r2SCAN gives Hf$_{3}$Fe$_{2}$Ni in P4/mmm a DOS within ~0.4 eV of E$_{F}$ of 0.691 states/eV per atom.
PET-MAD-S 1.6+D3(BJ) (machine-learned potential) gives Sb$_{2}$SeTe$_{2}$ in P2$_{1}$/m a lowest zone-center optical phonon frequency (negative if imaginary) of 41.20 cm⁻¹.
BEEF-vdW gives Vac$_\text{Ga}$[0] (5-fold site) in SrAu$_{2}$Ga$_{2}$ in P4/nmm (30-atom cell, chemical potentials of the pure elements) (remark: doubtful: it includes the strain energy of another functional's geometry) a formation enthalpy of 0.63 eV.
WC gives BaNi$_{2}$P$_{3}$ in P2$_{1}$/c (remark: doubtful: it includes the strain energy of another functional's geometry) a formation energy from the elements of -0.73 eV per atom.
PBEsol predicts that ordered InAs$_{0.25}$Sb$_{0.75}$ in C2/m has a DOS within ~0.2 eV of E$_{F}$ of 0.581 states/eV per atom, a G$_{Hill}$ of 18.72 GPa, an E$_{VRH}$ of 50.80 GPa, an isotropic Poisson ratio (VRH) of 0.357, a v$_{L}$ (polycrystal) of 3.434 km s⁻¹ and a speed of sound (shear waves, polycrystal) of 1.621 km s⁻¹.
HSE06 gives the (001) facet of La$_{2}$PtPd$_{2}$ in Immm (12.1 Å slab) a vacuum work function of 2.28 eV.
HSE06 predicts that the (11$\bar{2}$0) facet of Ti$_{4}$AuZnC$_{2}$ in P$\bar{6}$m2 (6.1 Å slab) has a vacuum work function of 3.26 eV.
HSE06 gives Mg$_{2}$WRh$_{3}$ in P4/mmm a DOS within ~0.4 eV of E$_{F}$ of 0.457 states/eV per atom.
r2SCAN predicts that wolframite-type GaTaO$_{4}$ has a one-third of the trace of the high-frequency dielectric tensor of 4.635 and a directionally averaged long-wavelength refractive index of 2.153.
HSE06 gives the (100) facet of ordered Mg$_{0.2}$Cd$_{0.4}$Hg$_{0.4}$S in I$\bar{4}$m2 (8.3 Å slab) an average nearest-neighbour interatomic distance of 2.464 angstrom, a slab thickness between the outermost nuclei of 6.659 angstrom and a smallest interatomic separation of 2.387 angstrom.
MACE-MPA-0 (machine-learned potential) gives a neutral Zn-on-Pd antisite (site 2 of 4) in Ta2Pd9Zn in P4/mmm (24-atom cell, from the pure elements) a formation enthalpy of 0.82 eV.
LDA predicts that a 2D slab of Bi$_{2}$Te$_{3}$ in R3m (layer count 3) has a calculated minimum vertical band gap of 0.389 eV. In experiments on bulk Bi2Te3 (R-3m), the smallest direct gap is 0.18 eV.
PBEsol gives FeCo$_{4}$Ni$_{4}$ in I4/mmm a DOS within ~0.4 eV of E$_{F}$ of 1.104 states/eV per atom, a spin polarization near the Fermi level of -55.15 % and a highest spin moment of any atom of 2.602 μ_B.
N12 gives Al$_\text{As}$[0] in AlAsSe$_{3}$ in C2/m (30-atom cell, chemical potentials of the pure elements) (remark: doubtful: it includes the strain energy of another functional's geometry) a formation enthalpy of -1.12 eV.
PBEsol predicts that S$_\text{O}$ in zircon (ZrSiO$_{4}$) (1 of 32 replaced) (remark: doubtful: the cell isn't fully relaxed) has a calculated largest gap near E$_{F}$ of 3.693 eV and a calculated energy gap between occupied and unoccupied states of 3.693 eV. As measured, undoped ZrSiO4 (I41/amd) has a band gap of 7.1 eV (estimate from synchrotron-excited luminescence spectra).
r2SCAN+D3(BJ) gives InSbS in C2/m a lattice parameter a of 12.28 angstrom, a unit cell dimension b of 3.985 angstrom and a unit-cell edge length c of 7.867 angstrom.
PET-OMat-S (machine-learned potential) predicts that SrCaRuCuZn$_{6}$ in Cm has a G$_{Hill}$ of 15.43 GPa, an E$_{VRH}$ of 42.45 GPa, a maximum phonon frequency at Γ (simulation cell) of 290.6 cm⁻¹, an isotropic Poisson ratio (VRH) of 0.376, a v$_{L}$ (polycrystal) of 3.773 km s⁻¹ and a speed of sound (shear waves, polycrystal) of 1.682 km s⁻¹.
PET-OMat-S (machine-learned potential) predicts that MgIn$_{2}$S$_{2}$Te$_{2}$ in C2 has a formation energy from the elements of -0.64 eV per atom.
PBEsol+DMFT predicts that In$_\text{Ga}$ in TiCoPdGa in F$\bar{4}$3m (1 of 8 replaced) has a largest paramagnetic-state d-shell local moment at long times of 0.691 μ_B and a largest instantaneous d-shell moment m$_{inst}$ of 1.584 μ_B.
rVV10 gives a (1 0 0) slab of Zn₃SSeTe in Imm2, orthorhombic (6.1 Å film) a calculated minimum vertical band gap of 1.354 eV.
PBEsol predicts that ZrTa2N4 in Cmcm has a DOS within ~0.4 eV of E$_{F}$ of 0.376 states/eV per atom.
PBEsol predicts that the (010) facet of CaSn$_{2}$Te$_{3}$ in Immm (9.4 Å slab) has an ionization potential of 4.11 eV.
r2SCAN gives the (100) facet of CaHOF in Pmn2$_{1}$ (10.6 Å slab) a surface energy of 0.86 J/m2.
PBEsol predicts that the (11$\bar{2}$0) facet of Hf$_{4}$GeC$_{2}$P in P$\bar{6}$m2 (6.6 Å slab) has a surface energy of 2.49 J/m2.